MS0 predicts that B4 In1 P4 Sb1 in I-4, tetragonal has a calculated minimum vertical band gap of 1.916 eV.
HSE06 gives GaAl3N4 in Amm2 (-1.5% biaxial strain in the (001) plane, other dimensions held) a calculated minimum vertical band gap of 4.546 eV. When Al0.75Ga0.25N (alloy, wurtzite, P63mc) is measured, the band gap is 5.25 eV (film, 300 K, deep-UV photoluminescence).
GW (G₀W₀@HSE06) gives Cu1 La2 Li1 O2 S2 in P-4m2, tetragonal (+0.8% biaxial strain in the (100) plane) a calculated minimum vertical band gap of 3.494 eV.
DSH gives c-BAs a calculated minimum vertical band gap of 4.213 eV. In experiments on it, the smallest direct gap is 4.12 eV (zinc blende, 300 K, spectroscopic ellipsometry).
TASK gives Cd6 Mg1 Se6 Te1 in R3m, rhombohedral a calculated minimum vertical band gap of 1.902 eV.
DD-RSH-CAM gives Cl3 I3 La2 in P-6, hexagonal a calculated minimum vertical band gap of 4.567 eV.
HSE06 predicts that Li1 Nb1 Rh1 Tl1 in F-43m, cubic has a calculated minimum vertical band gap of 1.424 eV.
PBEsol gives InAsO4 in I41/a (on the lattice of BiAsO4) a calculated minimum vertical band gap of 0.313 eV.
evGW0@r2SCAN predicts that Cd2 Mg1 S1 Te2 in Imm2, orthorhombic has a calculated minimum vertical band gap of 1.997 eV.
HISS predicts that Al2 Ga3 P6 Tl1 in P3m1, trigonal has a calculated minimum vertical band gap of 1.728 eV.
OFR2 gives Cd2 Se3 Te3 Zn4 in P3m1, trigonal a calculated minimum vertical band gap of 0.294 eV.
CAM-B3LYP predicts that B1 Ga1 In1 P3 in Cm, monoclinic has a calculated minimum vertical band gap of 4.191 eV.